Computed values

MACE-MPA-0 (machine-learned potential) gives WCu3Ni4 (I4/mmm) an elastic constant C44 of 110.7 GPa, a Poisson's ratio (Hill average) of 0.306, a longitudinal speed of sound in a polycrystal of 5.101 km/s, a transverse speed of sound in a polycrystal of 2.696 km/s and an elastic Debye temperature of 392.4 K.
MACE-MPA-0 (machine-learned potential) predicts that AuRbS2 (Cmcm, orthorhombic) (remark: doubtful: it relaxed to a cell whose proportions differ from the given one's by over 8%) has a volume of 35.7 Å³/atom.
r2SCAN-L gives ZnAg2SiTe4 (I-42m, tetragonal) a mean electron mass of 0.08 m_e.
r²SCAN predicts that AlIn3P3As (Pm, monoclinic) has a density of 4.488 g/cm³, a mean distance to the nearest neighbour of 2.475 Å, a lattice constant a of 7.151 Å, a lattice constant b of 4.127 Å, a lattice constant c of 7.169 Å and a β of the conventional cell of 109.4 °.
rSCAN gives CuAg (Pmma) (remark: doubtful: it includes the strain energy of another functional's geometry) an energy of formation of 0.11 eV/atom.
GW (G₀W₀@PBE) predicts that rhombohedral double perovskite TaBiBa2O6 has a theoretical smallest direct gap of 3.453 eV. When TaBiBa2O6 (R-3) is measured, the band gap is 3.2 eV (film, 40 nm, optical absorption).
GGA-PBEsol gives NiV (Pm-3m, cubic) a volume of 11.9 Å³/atom.
r2SCAN+D3(BJ) predicts that Sn2VS4Se2 (Cm, monoclinic) (spin polarisation off) has a volume of 22.8 Å³/atom.
LDA gives Er2CF2 (P-3m1, trigonal) a largest spin moment on one atom of 2.692 μB.
r2SCAN+D3(BJ) predicts that Kr (P63/mmc, hexagonal) has a volume of 46.3 Å³/atom.
r2SCAN+D3(BJ) predicts that C14H8AuAs6O2 (P-1, triclinic) (P = 3 GPa) has a density of states within about 0.4 eV of the Fermi level of 0.108 states/eV per atom.
GGA-PBEsol predicts that EuCu2Si2 (I4/mmm) (at 16 GPa) has a lattice constant a of 3.855 Å, a lattice constant c of 9.558 Å, a density of 7.837 g/cm³, a mean distance to the nearest neighbour of 2.421 Å, a shortest distance from Cu to its first shell of neighbours of 2.298 Å and a longest distance from Cu to its first shell of neighbours of 2.298 Å. In the lab, EuCu2Si2 (ThCr2Si2 type, I4/mmm) at ambient pressure shows a = 4.055, c = 9.918 Å (powder, 300 K, X-ray diffraction).
rSCAN predicts that ordered Mg0.5Zn0.5O (P3m1, trigonal) ([11-20] axis strained uniaxially by -1.5%) (remark: doubtful) has a hole mass (harmonic mean over directions) of 0.878 m_e.
GGA-PBEsol gives MnTcF6 (Fm-3m) (spins ferromagnetic) a volume of 16.0 Å³/atom.
HSE06 predicts that ordered Al0.625Ga0.375N (C222, orthorhombic) ([100] axis strained uniaxially by +0.75%) has a volume of 8.7 Å³/atom.
GLLB-SC predicts that orpiment (As2S3) (P21/c, monoclinic) ((010) plane strained biaxially by -2%) has a theoretical smallest direct gap of 3.177 eV. Experimentally, unstrained As2S3 (phase not stated) has a smallest direct gap of 2.8 eV (single crystal, absorption).